Calculated properties

crystal & space group & system & theory & remark & highest optical phonon frequency at Γ [cm⁻¹] & measured \\
\hline
RuSrTeO$_6$ & P312, trigonal & at 20 GPa & vdW-DF2 & without LO-TO splitting & 699 & - \\
monoclinic tungsten diphosphide & - & +3% biaxial strain in the (100) plane & DFT-PBEsol & without LO-TO splitting & 481 & unstrained WP2 (C2/m): highest zone-centre phonon 508 cm⁻¹ (single crystal, Raman scattering) \\
Ta$_2$ZrHfGe$_2$ & I4mm, tetragonal & +0.5% uniaxial strain along [110] & DFT (r2SCAN) & without LO-TO splitting & 241 & - \\
MgNi$_4$Sb & C2/m, monoclinic & - & hybrid DFT (HSE06) & without LO-TO splitting & 343 & - \\
BaMgHfSe4 & P4/nbm & - & PET-OMAD-S+D3(BJ) (machine-learned potential) & without LO-TO splitting & 337 & - \\
In2GaAlP3As & Cm & cell parameters taken from In2GaAlP3Sb & DFT-PBEsol & without LO-TO splitting & 363 & - \\
SnGa$_2$ZnAs$_4$ & I$\bar{4}$2m, tetragonal & - & PET-OMat-S (machine-learned potential) & without LO-TO splitting & 238 & - \\
Pb$_2$AlNaO$_6$ & R3, rhombohedral & on the lattice of NaFePb2O6 & DFT-PBEsol & without LO-TO splitting & 588 & - \\